RaNiO<sub>3</sub> in No. 194, temperature: 300 by Boltzmann equation in r²SCAN+U -> Tr(κ<sub>ph</sub>)/3 at room temperature from the phonon Boltzmann equation at the r2SCAN+U level 21.61 W/(m·K)
P2-type sodium cobalt oxide by Boltzmann equation in r²SCAN+U -> Tr(κ<sub>ph</sub>)/3 at room temperature from the phonon Boltzmann equation at the r2SCAN+U level 39.47 W/(m·K) [observed: NaCoO2 (R-3m): thermal conductivity 37 W/(m K) (in the basal plane, 300 K)]
yttrium cobaltite in No. 62 by Boltzmann equation in r²SCAN+U -> Tr(κ<sub>ph</sub>)/3 at room temperature from the phonon Boltzmann equation at the r2SCAN+U level 10.85 W/(m·K), coherence fraction κ<sub>C</sub>/κ<sub>L</sub> at room temperature (r2SCAN+U, BTE) 4 %